First-principles data

[DFT-LDA] Sr2HfTiO6 (space group I4/m), (110) in-plane biaxial strain of +2.4%: atomic volume = 12.7 Å³/atom
[DFT-LDA] LiZnF3 (space group Pnma): atomic volume = 9.7 Å³/atom
[GGA-PBEsol] cubic BTO, (001) in-plane biaxial strain of +1.2%: atomic volume = 12.7 Å³/atom; vs expt.: unstrained BaTiO3 (Pm-3m): volume = 13.61 Å³/atom (diffraction)
[r²SCAN] EuSi3 (space group P4/mmm): atomic volume = 18.1 Å³/atom
[MACE-MPA-0 (machine-learned potential)] indium(III) oxide (In2O3) (space group C2/m): atomic volume = 13.7 Å³/atom; vs expt.: In2O3 (R-3c): volume = 12.61 Å³/atom (diffraction)
[PBE+D3(BJ)] Hf3S4Se2 (space group P-3m1), ordered P-3m1 structure with 33% unlike-atom pairs: atomic volume = 22.4 Å³/atom
[MEAM (force field)] L12 Fe3Pt, pressure: 3 GPa: atomic volume = 12.4 Å³/atom; vs expt.: Fe3Pt (Pm-3m) at ambient pressure: volume = 12.97 Å³/atom (diffraction)
[GGA-PBEsol] WMoC (space group P3m1), uniaxially strained by -4.5% along [1-100]: atomic volume = 12.0 Å³/atom
[MACE-MPA-0+D3(BJ) (machine-learned potential)] YSc4In2N7 (space group Cm), +3.6% uniaxial strain along [010]: atomic volume = 12.3 Å³/atom
[DFT-LDA] In3GaSe3S (space group P3m1): atomic volume = 26.2 Å³/atom
[PET-OMat-S+D3(BJ) (machine-learned potential)] InGaTe2 (space group P3m1): atomic volume = 32.4 Å³/atom
[GGA-PBEsol] NbCo2NiSi2 (space group Pmn2_1): atomic volume = 12.0 Å³/atom
[r²SCAN] SnSi3 (space group P2/m): atomic volume = 23.3 Å³/atom
[PBE+D3(BJ)] In3Ga5TeSe7 (space group Cm), +1.6% biaxial strain in the (100) plane: atomic volume = 27.6 Å³/atom
[PET-OMAD-S (machine-learned potential)] InGaSe2 (space group I222), (001) in-plane biaxial strain of +2.4%: atomic volume = 25.1 Å³/atom
[GGA-PBEsol] cubic perovskite SZO, pressure: 5 GPa: atomic volume = 13.7 Å³/atom; vs expt.: SrZrO3 (Pnma) at ambient pressure: volume = 13.79 Å³/atom (diffraction)